NbTiN2 [I41/amd], (001) facet, slab thickness = 4.3 Å by r2SCAN → work function 2.70 eV
Fe3Mn [Cmmm] by MEAM (force field) → compression modulus 165 GPa
Al4ZrBaSiGe3 [Pm] by RPBE (remark: doubtful: it includes the strain energy of another functional's geometry) → E_f -0.18 eV atom⁻¹
ruthenium(IV) oxide, (100) surface slab, approx. thickness 11 Å, S instead of the outermost O by RPBE → calculated Eg 0.00 eV
Zr2HfSe5Te [Cm], 2D sheet, 1L by PBE+D3(BJ) → work function 5.01 eV
Ti4O5 [I4/m], F substituting for O (5-fold site), 1 in 20 by PBE → energy of substitution 1.37 eV
NbVO4 [Imm2], F on the O site (F_O) (next to 1 Nb and 2 V), 12.5% F-doped by vdW-DF-cx → total spin moment ms of the cell 4.754 μ_B, maximum local spin moment 1.839 μ_B
lithium nickelate [I41/amd] by r2SCAN → calculated Eg 0.00 eV; vs experimental value: LiNiO2 (R-3m): band gap 0.4 eV (powder)